Crystal & Symmetry & Method & Remark & Volume [Å³/atom] & measured \\
\hline
skutterudite LaRu4Sb12 & - & rev-vdW-DF2 & - & 24.1 & - \\
RhSi & P21/c & PBE+D3 & - & 12.9 & volume = 13.04 Å³/atom (diffraction) \\
TmPt3 & Pm-3m & vdW-DF-cx & - & 16.5 & volume = 16.48 Å³/atom (diffraction) \\
pyrochlore yttrium dititanate & - & PBE+D3 & - & 11.7 & volume = 11.70 Å³/atom (293 K, diffraction) \\
barium & Im-3m & r2SCAN0 & - & 67.9 & volume = 62.50 Å³/atom (5 K, diffraction) \\
hexagonal WC & P-6m2 & OFR2 & - & 10.4 & volume = 10.38 Å³/atom (300 K, diffraction) \\
barium zinc pyrophosphate & P-1 & GGA-PBE & - & 13.8 & volume = 13.01 Å³/atom (diffraction) \\
WTe2 & Pmn21 & B3LYP & it relaxed far from the starting structure & 48.9 & - \\
γ′-trinickel aluminide & - & BEEF-vdW & - & 11.5 & - \\
ZrPd & Cmcm & vdW-DF-cx & - & 18.6 & - \\
Ti5Ge3 & P63/mcm & vdW-DF2 & - & 17.2 & volume = 16.06 Å³/atom (diffraction) \\
B33 HfPt & - & vdW-DF3-opt2 & - & 18.5 & HfPt (Pm-3m): volume = 16.85 Å³/atom (diffraction) \\
NiNb2O6 & Pbcn & PBE0 & - & 11.1 & volume = 11.09 Å³/atom (diffraction) \\
NdPO4 & P21/c & GGA-PBE & - & 12.6 & volume = 12.14 Å³/atom (diffraction) \\
Li2Mo2O5(SeO3)2 & Pmn21 & DFT-LDA & - & 12.2 & - \\
Ca2CuO3 & Immm & revPBE & - & 13.2 & volume = 12.56 Å³/atom (diffraction) \\
HgSb4S8 & C2/c & vdW-DF2 & - & 28.9 & volume = 24.23 Å³/atom (diffraction) \\
KYbSiS4 & P21 & r2SCAN+rVV10 & - & 23.9 & volume = 24.10 Å³/atom (298 K, diffraction) \\
Ir3Ge7-type molybdenum antimonide & - & GGA-PBEsol & - & 21.7 & - \\
paraelectric antimony sulfoiodide & - & OFR2 & - & 29.9 & volume = 29.49 Å³/atom (diffraction) \\
CdI2-type iron(II) iodide & - & r2SCAN+rVV10 & - & 31.7 & - \\
C15 ZrV2 & - & PBE+D3 & - & 15.8 & volume = 17.09 Å³/atom (diffraction) \\
A15 V3Ga & Pm-3n & HSE06 hybrid DFT & - & 14.7 & - \\
Zr5Pb3 & P63/mcm & PET-OMat (a learned potential that was trained on PBE), at its own relaxed structure and not DFT's & - & 23.8 & volume = 23.04 Å³/atom (diffraction) \\
Ta5Ge3 & I4/mcm & vdW-DF-cx & - & 16.3 & - \\
YFe3 & R-3m & DFT-LDA & - & 13.6 & - \\
C15 RbBi2 & - & r2SCAN meta-GGA & - & 37.2 & - \\
ScAu2 & I4/mmm & r2SCAN+rVV10 & - & 18.1 & - \\
mercurous chloride & I4/mmm & GGA-PBEsol & - & 27.0 & volume = 27.35 Å³/atom (diffraction) \\
HgCr2Se4 & Fd-3m & RPBE & - & 23.9 & - \\
CsBi4Te6 & C2/m & rev-vdW-DF2 & - & 37.2 & volume = 36.49 Å³/atom (293 K, diffraction) \\
CoGa3 & P42/mnm & B3LYP & - & 16.1 & volume = 15.60 Å³/atom (diffraction) \\